orthorhombic Zn₂TlF₅ [Cmcm] by r2SCAN shifted to the HSE06 gap → static index of refraction (electronic only) 1.70, clamped-ion dielectric permittivity ε(∞) 2.88, 589 nm refractive index 1.73, birefringence in the long-wavelength limit 0.014, birefringence at 589 nm 0.019, Abbe number (νd) 34
orthorhombic PdKRbCl₄ [Pmmm] by r2SCAN+rVV10 shifted to the HSE06 gap → static index of refraction (electronic only) 1.71, clamped-ion dielectric permittivity ε(∞) 2.94, 589 nm refractive index 1.75, birefringence in the long-wavelength limit 0.194, birefringence at 589 nm 0.224, Abbe number (νd) 26
monoclinic Ta₄Rb₆S₂₅ [C2/c] by r2SCAN+rVV10 shifted to the HSE06 gap → static index of refraction (electronic only) 2.26, clamped-ion dielectric permittivity ε(∞) 5.10, 589 nm refractive index 2.40, birefringence in the long-wavelength limit 0.122, birefringence at 589 nm 0.157, photon energy hν at the 1 per micron onset of direct absorption 2.73 eV
(C4H6O6)(C4H4N2) [P1] by r2SCAN+rVV10 shifted to the HSE06 gap → static index of refraction (electronic only) 1.65, clamped-ion dielectric permittivity ε(∞) 2.73, 589 nm refractive index 1.68, birefringence in the long-wavelength limit 0.281, birefringence at 589 nm 0.302, Abbe number (νd) 38
hexagonal CdOHBr [P6₃mc] by r2SCAN+rVV10 shifted to the HSE06 gap → static index of refraction (electronic only) 1.95, clamped-ion dielectric permittivity ε(∞) 3.79, 589 nm refractive index 2.00, birefringence in the long-wavelength limit 0.002, birefringence at 589 nm 0.009, Abbe number (νd) 24
triclinic C₂₀H₂₂N₈Pd [P-1] by r2SCAN+rVV10 shifted to the HSE06 gap → static index of refraction (electronic only) 1.86, clamped-ion dielectric permittivity ε(∞) 3.45, 589 nm refractive index 1.93, birefringence in the long-wavelength limit 0.493, birefringence at 589 nm 0.586, Abbe number (νd) 15
monoclinic PuAg₂Tl₂Se₄ [C2/m] by r2SCAN+rVV10 shifted to the HSE06 gap → static index of refraction (electronic only) 3.29, clamped-ion dielectric permittivity ε(∞) 10.9, 589 nm refractive index 2.91, birefringence in the long-wavelength limit 0.346, birefringence at 589 nm 0.198, photon energy hν at the 1 per micron onset of direct absorption 1.06 eV
monoclinic HfZn₂Cl₈ [C2/m] by r2SCAN+rVV10 shifted to the HSE06 gap → static index of refraction (electronic only) 1.79, clamped-ion dielectric permittivity ε(∞) 3.21, 589 nm refractive index 1.83, birefringence in the long-wavelength limit 0.084, birefringence at 589 nm 0.096, Abbe number (νd) 34
Sr2HoRuO6 [P21/c] by r2SCAN shifted to the HSE06 gap → static index of refraction (electronic only) 2.21, clamped-ion dielectric permittivity ε(∞) 4.90, 589 nm refractive index 2.35, birefringence in the long-wavelength limit 0.023, birefringence at 589 nm 0.048, photon energy hν at the 1 per micron onset of direct absorption 2.89 eV
cubic perovskite CdCsCl₃ by r2SCAN+rVV10 shifted to the HSE06 gap → static index of refraction (electronic only) 1.79, clamped-ion dielectric permittivity ε(∞) 3.22, 589 nm refractive index 1.83, Abbe number (νd) 32, photon energy hν at the 1 per micron onset of direct absorption 3.85 eV, theoretical absorption onset relative to the band gap 0.67 eV [measured: CdCsCl3 (P63/mmc): refractive index 1.75 (at 589 nm, along c, grain immersion in white light)]
triclinic C₁₆H₁₄Cl₂N₂ [P-1] by r2SCAN+rVV10 shifted to the HSE06 gap → static index of refraction (electronic only) 1.79, clamped-ion dielectric permittivity ε(∞) 3.21, 589 nm refractive index 1.83, birefringence in the long-wavelength limit 0.080, birefringence at 589 nm 0.088, Abbe number (νd) 25
BaBi2S4 [P-6] by r2SCAN+rVV10 shifted to the HSE06 gap → static index of refraction (electronic only) 3.05, clamped-ion dielectric permittivity ε(∞) 9.32, 589 nm refractive index 3.53, birefringence in the long-wavelength limit 0.214, birefringence at 589 nm 0.434, photon energy hν at the 1 per micron onset of direct absorption 1.93 eV